{"compound": "TaBiBa2O6", "space_group": "R-3, no. 148", "system": "pressure: 6 GPa", "method": "HSE06@PBE", "computed band gap [eV]": 3.57, "observed": "TaBiBa2O6 (R-3): band gap 3.2 eV (film, 40 nm, optical absorption)"}
{"compound": "Pb7SSe5Te", "space_group": "R3m", "method": "DFT-PBEsol", "computed band gap [eV]": 0.24}